Calculated properties

| formula | symmetry | theory | average volume per atom [Å3/atom] | measured |
|---|---|---|---|---|
| CaPbF6 (calcium hexafluoroplumbate) | R-3, #148 | r²SCAN+rVV10 | 15.5 | - |
| NiCoO(AsO4) | C2/c | r²SCAN+U | 11.2 | - |
| TiVCo2 | P3m1, #156 | PBEsol | 12.1 | - |
| Li2MoF6 (lithium hexafluoromolybdate(IV)) | P4_2/mnm, #136 | PBE | 11.7 | volume 11.21 Å³/atom (diffraction) |
| NaZn2InSe4 | I-4 | r2SCAN | 26.1 | - |
| CaY2ThTe6 | P2_1/m, #11 | r²SCAN+rVV10 | 36.0 | - |
| Rb2Sn(CO3)2 | R-3m, #166 | r2SCAN | 15.7 | - |
| Ba3SrCuO5 | Imm2, #44 | r2SCAN | 18.0 | - |
| SrTiGeO5 | C2/c, #15 | PBE | 13.2 | SrTiGeO5 (P21/c): volume 12.75 Å³/atom (diffraction) |
| CaPtBe2 | R-3m, #166 | r2SCAN | 15.5 | - |
| Cr3V3O10 | P-1, #2 | r²SCAN+U | 10.1 | - |
| BaCdAs | C2/m, #12 | r2SCAN | 28.9 | - |
| YSc2B6 | P6/mmm, #191 | r2SCAN | 10.7 | - |
| Co2O2(SO4)·3H2O | C2/c, #15 | r²SCAN+rVV10 | 8.2 | - |
| AgPbF6 | P-1 | r²SCAN+rVV10 | 14.6 | - |
| Cr3TiTe6 | P-31c, #163 | r2SCAN | 26.0 | - |
| AsCl7 | P21/m | r²SCAN+D4 | 32.7 | - |
| NbMoI8 | Ccc2, #37 | r²SCAN+rVV10 | 37.3 | - |
| RbLuAlF7 | Cmcm, #63 | r2SCAN | 13.8 | - |
| WSeBr4 | I4 | r²SCAN+rVV10 | 31.3 | - |
| La2Al3I12Br3 | R3 | r2SCAN | 66.4 | - |
| KSnAs | P6_3mc, #186 | r2SCAN | 31.6 | volume 31.13 Å³/atom (diffraction) |
| NaLaFe2O6 | Fm-3m, #225 | r2SCAN | 10.8 | - |
| FeAsO4 (ferric arsenate) | P-42_1m, #113 | r²SCAN+U | 9.8 | FeAsO4 (P21/c): volume 12.36 Å³/atom (diffraction) |